Computed values

Calculations on AlRbSi [No. 187] with r2SCAN yield a volume per atom of 30.4 Å³ per atom.

Calculations on HgPbS2 [P-4m2] (at 0.5 GPa) with PBE0+SOC yield a volume per atom of 30.0 Å³ per atom.

Calculations on IrRhZnGa [F-43m] (-1.5% biaxial strain in the (110) plane) with r2SCAN+SOC yield a volume per atom of 13.2 Å³ per atom.

With SevenNet-l3i5 (machine-learned potential), we obtain for CuCsC2 [No. 123] a volume per atom of 28.5 Å³ per atom.

With PBEsol, we obtain for Bi2SnZnK2 [No. 156] a volume per atom of 37.4 Å³ per atom.

With PET-OMAD-S (machine-learned potential), we obtain for NiCu3La6 [No. 38] (under uniaxial strain of +0.5% in the [010] direction) a volume per atom of 24.4 Å³ per atom.

Calculations on CdSrOTe [No. 36] with PBEsol yield a volume per atom of 25.7 Å³ per atom.

In experiments on ZnSe (F-43m) at ambient pressure, the volume is 22.55 Å³/atom (diffraction). With PBEsol, we obtain for cubic ZnSe (1 GPa) a volume per atom of 22.0 Å³ per atom.

Calculations on Zn6S3Se2Te [P3m1] (+1.5% biaxial strain in the (0001) plane) with Stillinger-Weber (force field) yield a volume per atom of 22.9 Å³ per atom.

With vdW-DF3-opt2, we obtain for PtRh2V [No. 40] a volume per atom of 13.8 Å³ per atom.

With HSE06, we obtain for TiTa4N5 [No. 187] a volume per atom of 10.5 Å³ per atom.

With MACE-MPA-0 (machine-learned potential), we obtain for AlPdLa [No. 187] a volume per atom of 23.6 Å³ per atom.

Calculations on ordered Si0.5Ge0.25Sn0.25 [No. 166] with PBEsol yield a volume per atom of 24.1 Å³ per atom.

Calculations on Sr3PBr3 [Pm-3m] with HISS yield a volume per atom of 33.8 Å³ per atom.

With r2SCAN, we obtain for Li4Cs2Br5Cl [No. 121] a volume per atom of 29.2 Å³ per atom.

When unstrained AgF (Fm-3m) is measured, the volume is 14.89 Å³/atom (diffraction). Calculations on AgF [P63/mmc] (-2.4% biaxial strain in the (0001) plane) with PBEsol yield a volume per atom of 13.3 Å³ per atom.

With SCAN, we obtain for Al2Cu2NiPtTi2 [No. 115] a volume per atom of 13.3 Å³ per atom.

Calculations on ordered Cd0.5Hg0.5S0.5Te0.5 [No. 160] (under biaxial strain of -3.6% in the (10-10) plane) with rev-vdW-DF2 yield a volume per atom of 30.2 Å³ per atom.

With HSE06, we obtain for Mn3VNb2 [No. 123] (under biaxial strain of +2% in the (110) plane) a volume per atom of 13.6 Å³ per atom.

With HSE06, we obtain for NiPtV [No. 187] a volume per atom of 12.7 Å³ per atom.

With HSE06, we obtain for half-Heusler TiPdSn [F-43m] a volume per atom of 19.3 Å³ per atom.

Calculations on ordered In0.5Ga0.5S0.5Se0.5 [No. 186] with r2SCAN+D3(BJ) yield a volume per atom of 25.4 Å³ per atom.

Calculations on AgBaO2 [No. 123] with r2SCAN yield a volume per atom of 16.7 Å³ per atom.

Calculations on Pb2Cu2ScCa [No. 164] (under biaxial strain of +1% in the (0001) plane) with HSE06 yield a volume per atom of 22.7 Å³ per atom.